Computed values

formula  space group  case  measured  method  remark  result
Cs3LuCl3Br3  R3m  at 0.5 GPa  -  PET-OMAD-S (machine-learned potential)  -  volume per atom 40.0 Å³/atom
TaNbO5  P21/m  +1.2% biaxial strain in the (001) plane  -  SevenNet-l3i5 (machine-learned potential)  -  volume per atom 14.5 Å³/atom
WMoN2  Pmm2  -3.6% uniaxial strain along [001]  -  MACE-MPA-0 (machine-learned potential)  -  volume per atom 9.7 Å³/atom
CoAgGe2  Pmn21  -  -  PBE  -  unit cell dimension a 2.973 angstrom; length of lattice vector b 6.701 angstrom; c-axis length 6.736 angstrom; density ρ 7.721 g/cc; mean NN distance 2.450 angstrom
HfNi12Ga3  P4/mmm  +2% biaxial strain in the (001) plane, other dimensions held  -  PBE  doubtful  electronic density of states near the Fermi level (within about 0.4 eV) 0.799 states/eV per atom
NbWS4  -  isolated sheet, +1% in-plane uniaxial strain perpendicular to the shortest lattice vector  -  PBEsol  -  unit cell dimension a 3.223 angstrom; length of lattice vector b 5.667 angstrom; mean NN distance 2.414 angstrom; distance between the outermost atomic planes 3.121 angstrom; minimum first-shell coordination distance d_min of Nb 2.438 angstrom; distance from niobium to the furthest atom in its first coordination sphere 2.470 angstrom
Pb2HfZrO6  R3m  +1% uniaxial strain along [11-20], other dimensions held  -  MACE-MPA-0 (machine-learned potential)  -  E_strained − E_unstrained 1.074 meV atom⁻¹; tension-positive uniaxial stress 2.252 GPa
Pd4Au3Ag  C2/m  +1.5% biaxial strain in the (100) plane  -  PBE  -  distance from palladium to the furthest atom in its first coordination sphere 2.900 angstrom; ε_⊥ (normal to the (100) plane) -1.884 %
CdHgS2  #156  -  -  PBE0@PBE  -  calculated minimum direct band gap 1.677 eV
TaNbC2  #166  -1.5% axial strain in the [1-100] direction  -  r2SCAN  -  electronic density of states near the Fermi level (within about 0.2 eV) 0.318 states/eV per atom; avg. Fermi velocity v_F 7.892 10⁵ m/s
Ba2OCl2  #72  -  -  MACE-MPA-0 (machine-learned potential)  -  volume per atom 30.9 Å³/atom
MnFe7N2  #123  -  -  HSE06  -  largest local magnetic moment (spin contribution) 3.928 Bohr magnetons
BaB2CrO6  R-3  -  -  PBE+U  -  formation enthalpy -2.75 eV per atom
CsYV2O7  #26  -  -  PBE+U  -  unit cell dimension a 10.78 angstrom; length of lattice vector b 5.249 angstrom; c-axis length 5.419 angstrom
L12-ordered Fe3Pt  -  -  ordered moment 2.7 μB (for Fe)  r2SCAN  -  electronic density of states near the Fermi level (within about 0.2 eV) 0.954 states/eV per atom; avg. Fermi velocity v_F 3.276 10⁵ m/s; spin polarization ratio near the Fermi energy -72.40 %; largest local magnetic moment (spin contribution) 2.962 Bohr magnetons
CaF2  #225  +1% (111) biaxial strain  unstrained CaF2 (Fm-3m): optical gap 11.11 eV (single crystal, synchrotron normal-incidence reflectance)  AM05  -  calculated band gap E_g 7.29 eV
GaInAl2N4  P4/mmm  -  -  PET-OMat-S+D3(BJ) (machine-learned potential)  -  G_VRH 139.0 GPa; VRH Young's modulus 338.0 GPa; C11 427.9 GPa; C12 44.80 GPa; C13 131.2 GPa; C33 314.0 GPa
SnSiS2F2  #31  -  -  HSE06@PBE  -  calculated band gap E_g 1.93 eV
L21 MnCo2Si  -  -  saturation moment per atom 1.195 μB (single crystal, 5 K, SQUID magnetometry)  LAK  -  magnetic moment 1.25 μ_B/atom
SnPb4C3Ge2  #156  -  -  PW91  -  electronic density of states near the Fermi level (within about 0.2 eV) 0.410 states/eV per atom
BAl3Sb2As2  Amm2  -  -  r2SCAN+D3(BJ)  -  transverse acoustic velocity v_T in polycrystalline form 3.204 km/s; elastic Debye temperature θ_D 371.6 K
Mn2GaAlGe2  #99  -1.6% (110) biaxial strain  -  PBEsol  -  calculated band gap E_g 0.00 eV
AlBO3  R-3c  on the lattice of GaBO3  -  PBE  -  calculated band gap E_g 5.04 eV
Ce2SnSiO8  #119  -1% (110) biaxial strain  -  SevenNet-0 (machine-learned potential)  -  volume per atom 14.2 Å³/atom